DFT results

DFT (PBEsol) gives LiVSe2 (space group R-3m) (at 4 gigapascals) a lattice constant a of 3.583 Å, a lattice constant c of 18.20 Å, a density of 5.314 g/cm³, a mean distance to the nearest neighbour of 2.544 Å, a shortest distance from Li to its first shell of neighbours of 2.610 Å and a longest distance from Li to its first shell of neighbours of 2.610 Å.
PBE+D3(BJ) gives WMo2S6 (space group Cm) a lattice constant a of 15.07 Å, a lattice constant b of 3.154 Å, a lattice constant c of 7.021 Å, a density of 6.080 g/cm³, a mean distance to the nearest neighbour of 2.400 Å and a β of the conventional cell of 111.6 °.
In the lab, SiO2 (C2221) shows a = 5.034, b = 8.755, c = 8.212 Å (diffraction, on the paper's own axes). In the lab, unstrained SiO2 (α-tridymite, C2221) shows a density of 2.26 g/cm³ (natural mineral). DFT (PBE) gives orthorhombic tridymite (SiO2) (space group C2221) ((100) plane strained biaxially by +3%) a lattice constant a of 5.143 Å, a lattice constant b of 9.191 Å, a lattice constant c of 8.637 Å, a density of 1.955 g/cm³, a mean distance to the nearest neighbour of 1.623 Å and a shortest distance from Si to its first shell of neighbours of 1.622 Å.
DFT (r2SCAN) predicts that Sn4Se5S3 (space group Cm) ((010) plane strained biaxially by -2%) has a lattice constant a of 12.87 Å, a lattice constant b of 7.616 Å, a lattice constant c of 7.540 Å, a density of 5.318 g/cm³, a mean distance to the nearest neighbour of 2.623 Å and a shortest distance from S to its first shell of neighbours of 2.569 Å.
DFT (PBEsol) gives Cd2Sn4S3Se3 (space group P2/m) a lattice constant a of 7.081 Å, a lattice constant b of 4.091 Å, a lattice constant c of 9.866 Å, a density of 6.001 g/cm³, a mean distance to the nearest neighbour of 2.831 Å and a β of the conventional cell of 90.04 °.
DFT (PBE) gives GeSi5 (space group P3m1) ((0001) plane strained biaxially by +1%) a lattice constant a of 3.925 Å, a lattice constant c of 19.22 Å, a density of 2.759 g/cm³, a mean distance to the nearest neighbour of 2.395 Å, a shortest distance from Ge to its first shell of neighbours of 2.414 Å and a longest distance from Ge to its first shell of neighbours of 2.446 Å.
DFT (r2SCAN) predicts that TaNb2N3 (space group P21/m) (+2% uniaxial strain along [001]) has a lattice constant a of 5.383 Å, a lattice constant b of 3.069 Å, a lattice constant c of 7.810 Å, a density of 10.53 g/cm³, a mean distance to the nearest neighbour of 2.189 Å and a shortest distance from N to its first shell of neighbours of 2.166 Å.
DFT (PBE) gives InGaAl2O6 (space group Cm) (+1% biaxial strain in the (001) plane) a lattice constant a of 12.62 Å, a lattice constant b of 3.115 Å, a lattice constant c of 5.931 Å, a density of 4.910 g/cm³, a mean distance to the nearest neighbour of 1.875 Å and a shortest distance from Ga to its first shell of neighbours of 1.936 Å.
DFT (PBEsol) predicts that Ni4Si3Ge (space group Pm) (-1.2% biaxial strain in the (010) plane) has a lattice constant a of 5.118 Å, a lattice constant b of 3.414 Å, a lattice constant c of 5.518 Å, a density of 6.746 g/cm³, a mean distance to the nearest neighbour of 2.274 Å and a shortest distance from Ge to its first shell of neighbours of 2.318 Å.
PBE+D3(BJ) gives MoSSe (space group P-6m2) ((0001) plane strained biaxially by +3%) a lattice constant a of 3.307 Å, a lattice constant c of 12.27 Å, a density of 5.917 g/cm³, a mean distance to the nearest neighbour of 2.486 Å, a shortest distance from Se to its first shell of neighbours of 2.533 Å and a longest distance from Se to its first shell of neighbours of 2.533 Å.
DFT (PBEsol) gives Si3C2Ge (space group Cm) a lattice constant a of 14.54 Å, a lattice constant b of 3.134 Å, a lattice constant c of 7.006 Å, a density of 3.860 g/cm³, a mean distance to the nearest neighbour of 1.977 Å and a β of the conventional cell of 102.8 °.
DFT (PBE) predicts that SnGeO4 (space group Pmn21) ((010) plane strained biaxially by -2%) has a lattice constant a of 3.032 Å, a lattice constant b of 9.563 Å, a lattice constant c of 4.542 Å, a density of 6.440 g/cm³, a mean distance to the nearest neighbour of 1.958 Å and a shortest distance from O to its first shell of neighbours of 1.916 Å.
In the lab, Li2MnO3 (C2/m) shows a = 4.937, b = 8.532, c = 5.03 Å (diffraction, on the paper's own axes). In the lab, unstrained Li2MnO3 (monoclinic, C2/m) shows a density of 3.9 g/cm³. DFT (PBEsol) gives layered Li2MnO3 (+1.5% strain applied along the [100] axis) (remark: not the ground state) a lattice constant a of 4.967 Å, a lattice constant b of 8.436 Å, a lattice constant c of 4.985 Å, a density of 3.951 g/cm³, a mean distance to the nearest neighbour of 1.936 Å and a shortest distance from O to its first shell of neighbours of 1.891 Å.
DFT (PBE) predicts that MgV4Ge11 (space group P4mm) has a lattice constant a of 4.302 Å and a lattice constant c of 14.86 Å.
When MnN2O6 (Pa-3) is measured, a = 7.527 Å (diffraction). When MnN2O6 (phase not stated) is measured, the density is 2.2 g/cm³. DFT (PBEsol) predicts that MnN2O6 (space group Pa-3) has a lattice constant a of 7.644 Å, a density of 2.661 g/cm³, a mean distance to the nearest neighbour of 1.361 Å, a shortest distance from N to its first shell of neighbours of 1.260 Å and a longest distance from N to its first shell of neighbours of 1.260 Å.
DFT (PBEsol) predicts that K2AuAs (space group Cmcm) ((001) plane strained biaxially by +2%) has a lattice constant a of 10.11 Å, a lattice constant b of 7.697 Å, a lattice constant c of 6.062 Å, a density of 4.929 g/cm³, a mean distance to the nearest neighbour of 2.957 Å and a shortest distance from Au to its first shell of neighbours of 2.500 Å.
DFT (PBEsol) predicts that InGaN2 (space group P63mc) (at 2 GPa) has a lattice constant a of 3.278 Å, a lattice constant c of 10.65 Å, a density of 7.125 g/cm³, a mean distance to the nearest neighbour of 1.973 Å, a shortest distance from Ga to its first shell of neighbours of 1.881 Å and a longest distance from Ga to its first shell of neighbours of 2.036 Å.
DFT (PBEsol) gives MoGeSi (space group I4mm) ((001) plane strained biaxially by +2%) a lattice constant a of 3.311 Å, a lattice constant c of 7.950 Å, a density of 7.496 g/cm³, a mean distance to the nearest neighbour of 2.613 Å, a shortest distance from Si to its first shell of neighbours of 2.596 Å and a longest distance from Si to its first shell of neighbours of 2.717 Å.
PBE+D3(BJ) predicts that HfZr3Se8 (space group P-3m1) (+1.5% biaxial strain in the (0001) plane) has a lattice constant a of 7.581 Å, a lattice constant c of 6.009 Å, a density of 6.019 g/cm³, a mean distance to the nearest neighbour of 2.685 Å, a shortest distance from Hf to its first shell of neighbours of 2.678 Å and a longest distance from Hf to its first shell of neighbours of 2.678 Å.
DFT (PBEsol) gives CoNi4Si10 (space group I4/mmm) a lattice constant a of 3.803 Å, a lattice constant c of 26.68 Å, a density of 4.945 g/cm³, a mean distance to the nearest neighbour of 2.310 Å, a shortest distance from Si to its first shell of neighbours of 2.305 Å and a longest distance from Si to its first shell of neighbours of 2.689 Å.
PBE+D3(BJ) gives WMoSe4 (space group P-6m2) ((0001) plane strained biaxially by +1.2%) a lattice constant a of 3.319 Å, a lattice constant c of 12.70 Å, a density of 8.167 g/cm³, a mean distance to the nearest neighbour of 2.540 Å, a shortest distance from W to its first shell of neighbours of 2.543 Å and a longest distance from W to its first shell of neighbours of 2.543 Å.
PBE+D3(BJ) gives TaPtSe2Te2 (space group P2/m) a lattice constant a of 5.992 Å, a lattice constant b of 3.680 Å, a lattice constant c of 6.676 Å, a density of 8.916 g/cm³, a mean distance to the nearest neighbour of 2.635 Å and a β of the conventional cell of 93.17 °.
DFT (PBEsol) predicts that CoNi2CuAl4 (space group Pmmm) (+1.5% uniaxial strain along [001]) has a lattice constant a of 2.846 Å, a lattice constant b of 5.708 Å, a lattice constant c of 5.870 Å, a density of 6.056 g/cm³, a mean distance to the nearest neighbour of 2.476 Å and a shortest distance from Co to its first shell of neighbours of 2.476 Å.
When Y2MnNiO6 (P21/c) is measured, a = 5.227, b = 5.558 Å (300 K, neutron powder diffraction, on the paper's own axes). PBE+U gives Y2MnNiO6 (space group P21/c) a lattice constant a of 5.270 Å, a lattice constant b of 5.590 Å, a lattice constant c of 9.192 Å and a β of the conventional cell of 124.6 °.